Simulation summary

When Os3Ti2P2 [R3m, No. 160] is calculated with HSE06, the volume is 14.3 Å3/atom.
We ran r2SCAN+D3(BJ)-ATM on Al6PAs5 [P-4m2, No. 115] and found that its volume is 22.2 Å3/atom.
We ran r2SCAN on Rh2O3(II)-type indium oxide (+1.5% [010] uniaxial strain) and found that its volume is 12.4 Å3/atom. Measurements on unstrained In2O3 (R-3c) find a volume of 12.61 Å³/atom (diffraction).
When NaRbS [P4/nmm, No. 129] is calculated with PBEsol+D3(BJ), the volume is 25.5 Å3/atom. When NaRbS (P4/nmm) is measured, the volume is 27.78 Å³/atom (diffraction).
When Rb3BrI2 [P-3m1] is calculated with r2SCAN, the volume is 47.5 Å3/atom.
We ran r2SCAN on Ti2ZnN [R-3m] and found that its volume is 12.9 Å3/atom.
We ran LDA on Cs4AsI [R-3m, No. 166] and found that its volume is 52.4 Å3/atom.
When SrCaO4 [C2/m] is calculated with r2SCAN, the volume is 13.7 Å3/atom.
When CsSbI6 [R-3m, No. 166] is calculated with HISS, the volume is 45.5 Å3/atom.
When NbTa [Cmmm, No. 65] is calculated with r2SCAN, the volume is 18.1 Å3/atom.
We ran PET-OMat-S (machine-learned potential) on Ni2PtFe [F222, No. 22] and found that its volume is 12.3 Å3/atom.
We ran PET-OMAD-S (machine-learned potential) on In4ScLuS8 [C2/m, No. 12] ((010) in-plane biaxial strain of -2%) and found that its volume is 23.2 Å3/atom.